Calculated properties

## NiK$_2$Sr$_2$O$_2$S$_2$ [I4/mmm], using the Sr$_2$K$_2$NiO$_2$Se$_2$ cell parameters
PBEsol+U results
net magnetic moment μ: 0.22 μB/atom

## ferroelectric LiTaO3 [R3c]
r2SCAN results
V/N: 10.5 Å³ per atom
lab value: volume 10.57 Å³/atom (293 K, diffraction)

## RuYSi [P4/nmm], using the YNiSi cell parameters
r2SCAN results
ρλ along the c-axis: 15.09 10⁻¹⁶ Ω m²

## GaInNAs [Pm]
MS0 results
remark: doubtful: it includes the strain energy of another functional's geometry
ΔE$_f$: 0.07 eV/atom